{"formula": "rock-salt ClRb", "xc": "r²SCAN", "energy of formation [eV per atom]": -2.23, "lab value": "formation enthalpy = -435.4 kJ/mol (298 K)"}
{"formula": "matlockite-type SrClF", "sg": "P4/nmm", "xc": "r2SCANh", "calculated band gap [eV]": 7.30}
{"formula": "rhombohedral As₃Sn₄", "sg": "R-3m, No. 166", "xc": "BLYP", "energy of formation [eV per atom]": 0.03}
{"formula": "corundum-type Mg₄O₉Ta₂", "xc": "B3LYP", "static permittivity": 12.7, "lab value": "static permittivity = 10 (ceramic, microwave frequency)"}
{"formula": "trigonal EuMg₂Sb₂", "sg": "P-3m1, No. 164", "xc": "GGA-PBEsol", "lattice constant a [Å]": 4.669, "lattice constant c [Å]": 7.505, "lab value": "a = 4.686, c = 7.723 Å (trigonal CaAl2Si2-type, 300 K, powder XRD)"}
{"formula": "rhombohedral AgO₃Ta", "sg": "R3c, No. 161", "xc": "B3LYP", "volume [Å³ per atom]": 12.5, "lab value": "volume = 12.10 Å³/atom (diffraction)"}
{"formula": "monoclinic Br₂Hg₃Se₂", "sg": "C2/m, No. 12", "xc": "r2SCAN+rVV10", "calculated band gap [eV]": 1.75, "lab value": "band gap = 2.22 eV (direct)"}
{"formula": "tetragonal Mn2Sb", "sg": "P4/nmm", "xc": "MACE-MPA-0 (a learned potential that was trained on PBE), at its own relaxed structure and not DFT's", "volume [Å³ per atom]": 16.7, "lab value": "volume = 18.17 Å³/atom (diffraction)"}
{"formula": "L21 Pd₂SnZr", "xc": "revPBE", "lattice constant a [Å]": 6.673, "lab value": "a = 6.561 Å (cubic MnCu2Al-type full Heusler, 300 K, powder XRD)"}
{"formula": "orthorhombic H₂O₂Sr", "sg": "Pnma, No. 62", "xc": "r2SCAN+rVV10", "volume [Å³ per atom]": 11.4}
{"formula": "D03 Fe₃Si", "xc": "HSE06+D3", "remark": "in its own antiferromagnetic order", "net moment [μB per atom]": 0.00, "lab value": "saturation moment per atom = 1.21 μB (D0_3 (AlFe3 type), 6.5 K)"}
{"formula": "CsCl-type CsI", "sg": "Pm-3m", "case": "on the r2SCAN+rVV10 structure", "xc": "AFQMC, under hydrostatic pressure", "remark": "in a supercell of 4 atoms, carried to the infinite crystal by the RPA", "bulk modulus [GPa]": 14, "lab value": "bulk modulus = 12.2 GPa"}
{"formula": "MoPt2-type Pt₂V", "xc": "GGA-PBE", "spin moment of V [μB]": 0.00}
{"formula": "modified-fluorite O₂Ru", "xc": "AM05", "volume [Å³ per atom]": 9.3, "lab value": "O2Ru (P42/mnm): volume = 10.45 Å³/atom (diffraction)"}
{"formula": "orthorhombic PdSe2", "sg": "Pbca", "xc": "vdW-DF-cx", "calculated band gap [eV]": 0.00, "lab value": "band gap = 0.4 eV (orthorhombic, polycrystal, thermal gap, p-type)"}
{"formula": "hexagonal AsClHg₃S₄", "sg": "P6₃mc, No. 186", "case": "geometry optimized with r2SCAN", "xc": "LC-ωPBE", "calculated band gap [eV]": 7.17, "lab value": "band gap = 2.41 eV (optical absorption)"}
{"formula": "wurtzite SZn", "sg": "P6₃mc, No. 186", "xc": "B3LYP", "calculated least direct gap [eV]": 3.40, "lab value": "band gap = 3.91 eV (2H, 2 K, gap at Gamma)"}
{"formula": "hexagonal HoMnO₃", "sg": "P6₃cm, No. 185", "xc": "r2SCAN+rVV10", "remark": "4f moments left out", "spin moment of Mn [μB]": 3.16, "lab value": "ordered moment = 3.5 μB (hexagonal YMnO3 type, for Mn, neutron diffraction)"}
{"formula": "rock-salt SrTe", "xc": "PBE+D3", "isotropic shear modulus [GPa]": 22.2, "isotropic Young's modulus [GPa]": 55.2, "isotropic Poisson's ratio": 0.244, "elastic constant C11 [GPa]": 89.4, "elastic constant C12 [GPa]": 9.2, "elastic constant C13 [GPa]": 9.2}
{"formula": "monoclinic AlBeHO₅Si", "sg": "P2₁/c, No. 14", "xc": "RPBE", "electronic permittivity": 2.85}
{"formula": "β-GaS", "sg": "P6₃/mmc, No. 194", "xc": "rVV10", "bulk modulus [GPa]": 36, "lab value": "bulk modulus = 37 GPa"}
{"formula": "V4O7", "sg": "P-1", "xc": "optB86b-vdW", "longitudinal speed of sound [km/s]": 8.31, "transverse speed of sound [km/s]": 4.31, "Debye temperature [K]": 664, "lab value": "Debye temperature = 729 K"}
{"formula": "NaCl-type LaS", "xc": "r2SCAN+D4", "TO phonon at Γ [cm⁻¹]": 262}
{"formula": "cubic AsB", "sg": "F-43m, No. 216", "xc": "r2SCAN0", "remark": "without LO-TO splitting", "top optical phonon [cm⁻¹]": 729, "lab value": "highest zone-centre phonon = 698 cm⁻¹ (zinc blende, single crystal, 294 K, Raman spectroscopy)"}